Computed values

formula, symmetry, case, theory, remark, result, measured
tetragonal Pd₂Nb₃, I4/mmm, -, r²SCAN-L, -, cell volume per atom 16.7 Å3/atom, -
La2FeAlO6, I4/m, +3% biaxial strain in the (001) plane, HISS, not the ground state, calculated electronic band gap 4.41 eV, -
hexagonal ZnCaSi, P6₃/mmc, -, PBEsol, -, "near-Fermi-level density of states (DOS, window half-width ≈ 0.2 eV) 0.250 states/eV per atom", -
tetragonal InAgAt₄, I4̄, -, PBEsol, -, enthalpy of formation -0.44 eV per atom, -
Sr4SSe3, Pmmm, on the lattice of Ba4SSe3, HSE06, -, calculated electronic band gap 3.18 eV, -
cubic ZnBe₃Se₄, P4̄3m, -, PBEsol on HSE06 bands + spin-orbit coupling, -, isotropically averaged electron mobility μe at room temperature 191.9 cm² V⁻¹ s⁻¹; directionally averaged hole mobility at room temperature 113.5 cm² V⁻¹ s⁻¹, -
In2SbGaAlAs5, Cm, +3% uniaxial strain along [001], r²SCAN, -, distance from aluminum to the furthest atom in its first coordination sphere 2.519 Å; mean transverse normal strain -1.085 %, -
orthorhombic CuV₅, Cmmm, -, PBEsol, -, Debye temperature derived from elastic moduli 412.4 K, -
alpha-PbO2, Pbcn, -, HSE06, -, cell volume per atom 13.5 Å3/atom, volume = 13.49 Å³/atom (diffraction)
trigonal AlIn₂N₃, P3m1, -, HSE06, -, calculated minimum direct energy gap 1.366 eV, -
tetragonal Ir₃MoTi₄, P4/mmm, -, rVV10, -, "near-Fermi-level density of states (DOS, window half-width ≈ 0.2 eV) 0.868 states/eV per atom", -
W2VSi6, C222, -, LAK, -, "near-Fermi-level density of states (DOS, window half-width ≈ 0.2 eV) 0.252 states/eV per atom", -